Computed values

formula  symmetry  lab value  method  mean atomic volume [Å³ per atom]
MoPt2-type VPt2  -  volume 14.39 Å³/atom (diffraction)  revTPSS  14.2
Na2Ga2GeS6  Fdd2  volume 23.31 Å³/atom (293 K, diffraction)  PBE+D3  23.0
bismuth silicon oxide  I23  volume 15.63 Å³/atom (diffraction)  r²SCANh  15.7
gamma-CuBr  F-43m  volume 23.09 Å³/atom (diffraction)  AM05  22.1
CsDyCdSe3  Cmcm  volume 31.00 Å³/atom (153 K, diffraction)  r²SCANh  31.9
Cs2Hg3S4  Ibam  volume 29.19 Å³/atom (293 K, diffraction)  LAK  31.4
BT4  Pmmn  -  HSEsol  12.1
Cs2CdSn3Se8  P212121  volume 33.44 Å³/atom (293 K, diffraction)  r²SCAN+D4  34.2
rocksalt caesium fluoride  -  volume 27.11 Å³/atom (diffraction)  r²SCANh  27.0
BaLa2In2Se7  Pbam  -  B3LYP  29.7
La3CuO2S3  Pnma  volume 19.20 Å³/atom (diffraction)  rev-vdW-DF2  19.1
tin hypothiodiphosphate  Pc  volume 22.86 Å³/atom (diffraction)  optB86b-vdW  22.8
antifluorite dipotassium selenide  -  volume 37.69 Å³/atom (diffraction)  r²SCAN+D3  36.8
LaCuOSe  P4/nmm  volume 18.19 Å³/atom (diffraction)  r²SCAN+D4  17.9
CsLu7S11  Cmce  volume 25.13 Å³/atom (293 K, diffraction)  MS2  25.0
HoPO4  I41/amd  volume 11.86 Å³/atom (diffraction)  SCAN  11.6
niobium subcarbide  Pnma  -  vdW-DF3-opt2  13.9
Cs2TeI6  Fm-3m  -  PBE+D3  44.4
diamond-cubic germanium  -  volume 22.64 Å³/atom (298 K, diffraction)  r2SCAN meta-GGA  22.9
aluminium tungstate  Pbcn  -  r2SCAN meta-GGA  15.4
beta-Ga2O3  C2/m  volume 10.44 Å³/atom (273 K, diffraction)  revTPSS  10.7
cubic spinel cadmium dichromium tetraoxide  -  volume 11.34 Å³/atom (diffraction)  r2SCAN meta-GGA  11.4
delafossite copper(I) chromite  -  volume 10.91 Å³/atom (diffraction)  HSE06+D3  10.7
manganese(II) orthosilicate olivine  -  volume 11.62 Å³/atom (diffraction)  HSE06 hybrid DFT  11.6
rhombohedral caesium germanium bromide  R3m  -  HSE06+D3  34.1
dicalcium ferrite  Pnma  volume 12.38 Å³/atom (diffraction)  PBE0  12.4
GaMo4S8  F-43m  volume 17.77 Å³/atom (diffraction)  HSEsol  17.3
FeGe(OH)6  P1  -  optB88-vdW  7.7
Cu2MnIn  Fm-3m  volume 14.80 Å³/atom (diffraction)  RPBE  15.5
Cr3Si-type triniobium aluminide  -  -  AM05  17.0
dilithium tetraborate  I41cd  volume 8.85 Å³/atom (diffraction)  r²SCAN0  8.8
Cr5Ge3  I4/mcm  -  rVV10  13.1